Calculated properties

According to r2SCAN+SOC, HfSi (space group No. 194) has a cell volume per atom of 23.7 Å^3/atom. As measured, HfSi (Pnma) has a volume of 16.97 Å³/atom (diffraction).

At the DFT (PBEsol) level, KNa2RbAg2Bi2 (space group Pm) shows a cell volume per atom of 32.1 Å^3/atom.

At the HSE06+D3(BJ) level, Hg2Te2Se3S (space group No. 8) ((001) biaxial strain, ε = +1.5%) shows a cell volume per atom of 25.9 Å^3/atom.

According to SCAN, Pt2Al3 (space group P-3m1) has a cell volume per atom of 15.6 Å^3/atom.

According to r2SCAN+SOC, Cs4Rb2PAs (space group P-6m2) has a cell volume per atom of 45.2 Å^3/atom.

According to DFT (PBEsol), Ga2AlAsSb2 (space group No. 156) (+2.25% strain applied along the [0001] axis) has a cell volume per atom of 27.2 Å^3/atom.

According to PET-OMAD-S (machine-learned potential), La2ScSi2 (space group No. 71) has a cell volume per atom of 24.8 Å^3/atom.

According to hybrid DFT (HSE06), LaTi2CoPd (space group No. 107) has a cell volume per atom of 19.1 Å^3/atom.

At the r2SCAN+rVV10 level, Sc2Ni2Si (space group No. 71) shows a cell volume per atom of 15.1 Å^3/atom.

According to PET-OMat-S (machine-learned potential), Rh2In3 (space group No. 164) (at 16 GPa) has a cell volume per atom of 17.7 Å^3/atom.

At the DFT (PBEsol) level, CoNbVO6 (space group No. 1) shows a cell volume per atom of 11.3 Å^3/atom.

At the DFT (PBEsol) level, SnSiGe2 (space group P3m1) (+4.5% uniaxial strain along [1-100]) shows a cell volume per atom of 25.4 Å^3/atom.